Simulation summary

We ran GAM on the (110) surface of CoPt2 [I4/mmm] (5.7 Å film) and found that its average DOS within approximately ±0.2 eV of the Fermi level is 1.408 states/eV per atom, its spin polarisation near the Fermi level is -64.31 % and its highest spin magnetic moment among all atomic sites is 2.215 Bohr magnetons. We ran GGA-PBEsol on the (010) surface of ScZr7 [Immm] (9.8 Å film) and found that its surface energy σ is 1.91 J m-2. When Sr2PdNiAs4 [Amm2] is calculated with HISS, the computed VBM–CBM gap is 0.00 eV. When the point defect S_{Se} in Sc4As3Se [Cmmm] (substituted fraction x = 1/4) is calculated with GGA-PBEsol, the average DOS within approximately ±0.4 eV of the Fermi level is 0.261 states/eV per atom. When the (110) surface of Mg3ZnAl [C2/m] (16.7 Å film) is calculated with r2SCAN-L, the E_vac − EF is 3.77 eV. When Ca4BiAsO [Cmcm] is calculated with r²SCAN, the CBM effective mass is 0.27 mₑ. When TaCoNi2 (100) [I-4m2] (slab thickness = 9.1 Å) is calculated with MS-PBEl (remark: doubtful: it includes the strain energy of another functional's geometry), the surface energy σ is 3.02 J m-2. We ran LDA on CsSnSe3 [P-1] (remark: doubtful: it includes the strain energy of another functional's geometry) and found that its formation energy is -0.65 eV atom⁻¹. We ran r2SCAN+rVV10 on the (100) surface of NaCoF3 [Pnma] (8.4 Å film) (remark: not the ground state) and found that its net magnetic moment μ is 0.60 μB per atom. Measurements on bulk PdSn (B31, Pnma) find a band gap of 0 eV (a metal, no gap). When PdSn (10-10) [P63/mmc] (slab thickness = 7.1 Å) is calculated with r2SCAN+rVV10, the computed VBM–CBM gap is 0.00 eV. We ran mBJ on SrCuF4 [I4/mcm] and found that its highest spin magnetic moment among all atomic sites is 0.850 Bohr magnetons. In experiments on SnS (Pnma), the optical gap is 1.81 eV (film, 2 layers, 0.8 nm, optical absorbance). We ran HSE on a two-dimensional structure of SnS [Cmc21] (5-layer-thick film) and found that its computed VBM–CBM gap is 1.59 eV.